{"compound": "marcasite-type FeSe2", "space_group": "Pnnm", "system": "+2% uniaxial strain along [001]", "method": "GW (G0W0@PBE)", "computed band gap [eV]": 0.6, "experimental value": "unstrained FeSe2 (Pnnm): band gap 0.9 eV"}
{"compound": "In3P2As", "space_group": "P3m1, no. 156", "method": "GW (G0W0@PBEsol)", "computed smallest valence-to-conduction band gap at the same k-point [eV]": 0.637}
{"compound": "C", "space_group": "Fd-3m", "system": "at 9 GPa", "method": "r2SCAN", "computed smallest valence-to-conduction band gap at the same k-point [eV]": 5.896, "experimental value": "C (diamond, Fd-3m) at ambient pressure: smallest direct gap 7.3 eV (Γ25'v to Γ15c)"}
{"compound": "rocksalt NbC", "system": "+1.6% biaxial (111) strain at constant perpendicular cell length", "method": "PET-OMat-S (machine-learned potential)", "strain energy [meV atom⁻¹]": 10.90, "avg. in-plane stress (+ = tension) [GPa]": 9.420}
{"compound": "NaNCO", "space_group": "R3m", "system": "+1% biaxial strain in the (0001) plane", "method": "r2SCAN", "atomic volume [Å3/atom]": 14, "experimental value": "unstrained NaNCO (R3m): volume 13.93 Å³/atom (diffraction)"}
{"compound": "rocksalt TiC", "method": "PBE", "average DOS within approximately ±0.2 eV of the Fermi level [states/eV per atom]": 0.147, "unscreened plasma energy averaged over polarisation directions [eV]": 3.605, "directionally averaged resistivity–mean free path product [10⁻¹⁶ Ω m²]": 23.41}
{"compound": "Ti2CuAl", "space_group": "P3m1", "method": "PET-MAD-S 1.6 (machine-learned potential)", "wavenumber of the lowest-lying optical phonon at the Brillouin zone centre (negative if imaginary) [1/cm]": 91.09}
{"compound": "BN", "space_group": "P-6m2, no. 187", "system": "(0001) in-plane biaxial strain of -3%", "method": "GW (G0W0@PBE)", "computed band gap [eV]": 6.2, "experimental value": "unstrained BN (P-6m2): optical gap 6.04 eV (deep-UV cryogenic micro-photoluminescence of the exciton)"}
{"compound": "HfZr3Ni4Sn4", "space_group": "P-43m, no. 215", "method": "PBEsol", "atomic volume [Å3/atom]": 19}
{"compound": "NaLiCl2", "space_group": "P4/mmm, no. 123", "method": "PBE+D3(BJ)", "atomic volume [Å3/atom]": 19}
{"compound": "TaNbN", "space_group": "P3m1, no. 156", "method": "RPBE", "atomic volume [Å3/atom]": 14}
{"compound": "Ta2MoN3", "space_group": "P-6m2", "method": "PET-MAD-S 1.6 (machine-learned potential)", "formation energy per atom [eV atom⁻¹]": -1.0}
{"compound": "CaCl2", "space_group": "Fm-3m", "method": "HSE06@PBE", "computed smallest valence-to-conduction band gap at the same k-point [eV]": 6.413, "experimental value": "CaCl2 (Pnnm): band gap 10.5 eV (single crystal, XPS and quantum yield)"}
{"compound": "TiMo3", "space_group": "Cmmm", "method": "PBEsol", "bulk modulus [GPa]": 231}
{"compound": "TiAgGa2", "space_group": "P-6m2", "method": "PBEsol", "directionally averaged resistivity–mean free path product [10⁻¹⁶ Ω m²]": 15.59, "ab-plane ρ × λ [10⁻¹⁶ Ω m²]": 12.27, "ρλ along the c-axis [10⁻¹⁶ Ω m²]": 33.99, "Poisson's ratio (Voigt–Reuss–Hill average)": 0.284, "longitudinal sound speed in the polycrystalline material [km s⁻¹]": 4.977, "S-wave velocity of the polycrystalline material [km s⁻¹]": 2.732}
{"compound": "hexagonal MgB2", "method": "PBEsol", "remark": "doubtful", "intrinsic resistivity at 300 K [μΩ-cm]": 6, "experimental value": "resistivity 10 μΩ cm (AlB2 type, 300 K, clean sample)"}